Calculated properties

At the r2SCAN level, SrCu2Cd (space group R-3m) shows a D(E) averaged from about 0.2 eV below to about 0.2 eV above E_F of 0.406 states/eV per atom, a mean Fermi velocity ⟨v_F⟩ of 7.983 10⁵ m/s, an isotropically averaged Drude plasma energy of 5.960 eV, an intraband plasma frequency ω_p (E ∥ ab) of 6.794 eV, a free-carrier plasma energy in the c direction of 3.776 eV and a directionally averaged resistivity–mean free path product of 12.56 10⁻¹⁶ Ω m².
At the optB86b-vdW level, Hf2ZrCN (space group R3m) shows a D(E) averaged from about 0.2 eV below to about 0.2 eV above E_F of 0.671 states/eV per atom.
According to LDA, Fe3Co4Ge (space group P4/mmm) (under an applied pressure of 8 GPa) has a D(E) averaged from about 0.2 eV below to about 0.2 eV above E_F of 0.970 states/eV per atom, a near-E_F spin polarization of -60.44 % and a highest spin moment of any atom of 2.710 μB.
At the optB88-vdW level, TiZrVSe6 (space group R3) (constrained to the TiZrSnSe6 lattice) shows a D(E) averaged from about 0.2 eV below to about 0.2 eV above E_F of 0.672 states/eV per atom, a near-E_F spin polarization of 81.50 % and a highest spin moment of any atom of 1.497 μB.
At the r²SCAN+rVV10+SOC level, Ti3Pt2PdZn2Al (space group Amm2) shows a D(E) averaged from about 0.2 eV below to about 0.2 eV above E_F of 0.588 states/eV per atom.
According to r2SCAN, Ta6Cu3Ag (space group Amm2) has a D(E) averaged from about 0.2 eV below to about 0.2 eV above E_F of 0.557 states/eV per atom.
According to WC, PtPdSi (space group F-43m) has a D(E) averaged from about 0.2 eV below to about 0.2 eV above E_F of 0.469 states/eV per atom and a mean Fermi velocity ⟨v_F⟩ of 6.317 10⁵ m/s.
According to r2SCAN, AlB2-type CrB2 (space group P6/mmm) (+0.75% biaxial strain in the (11-20) plane) has a D(E) averaged from about 0.2 eV below to about 0.2 eV above E_F of 0.394 states/eV per atom, a mean Fermi velocity ⟨v_F⟩ of 3.257 10⁵ m/s, a near-E_F spin polarization of 66.91 %, a highest spin moment of any atom of 2.118 μB, an elastic strain energy of 1.459 meV/atom and an average in-plane normal stress (+ tensile, − compressive) of 3.986 GPa. Measurements on unstrained CrB2 (hexagonal C32 (AlB2-type), P6/mmm) find an ordered moment of 0.5 μB (single crystal, for Cr, neutron scattering).
At the r2SCAN level, LaYCuZn (space group F-43m) shows a D(E) averaged from about 0.2 eV below to about 0.2 eV above E_F of 0.743 states/eV per atom and a mean Fermi velocity ⟨v_F⟩ of 4.070 10⁵ m/s.
At the PBEsol level, YAgGe (space group P63mc) shows a D(E) averaged from about 0.2 eV below to about 0.2 eV above E_F of 0.154 states/eV per atom, an isotropically averaged Drude plasma energy of 1.785 eV, an intraband plasma frequency ω_p (E ∥ ab) of 1.998 eV, a free-carrier plasma energy in the c direction of 1.255 eV, a directionally averaged resistivity–mean free path product of 74.77 10⁻¹⁶ Ω m² and an ab-plane ρ × λ of 62.13 10⁻¹⁶ Ω m².
According to r2SCAN, Zr4BN3 (space group Pm-3m) has a D(E) averaged from about 0.2 eV below to about 0.2 eV above E_F of 0.310 states/eV per atom.
At the r2SCAN level, LaRuGe2 (space group R-3m) (on the lattice of LaNiGe2) shows a D(E) averaged from about 0.2 eV below to about 0.2 eV above E_F of 0.544 states/eV per atom, a mean Fermi velocity ⟨v_F⟩ of 4.505 10⁵ m/s, a directionally averaged resistivity–mean free path product of 14.34 10⁻¹⁶ Ω m², an ab-plane ρ × λ of 10.62 10⁻¹⁶ Ω m² and a ρλ along the c-axis of 48.01 10⁻¹⁶ Ω m².